Compound; Symmetry; Functional; Unit-cell parameter a [Å]; b [Å]; Lattice parameter c [Å]; measured
triclinic Ag1 P1 Rb2 S4; P-1, triclinic; r²SCAN; 6.678; 6.930; 11.02; a = 6.6, b = 6.856, c = 10.943 Å (on the paper's own axes)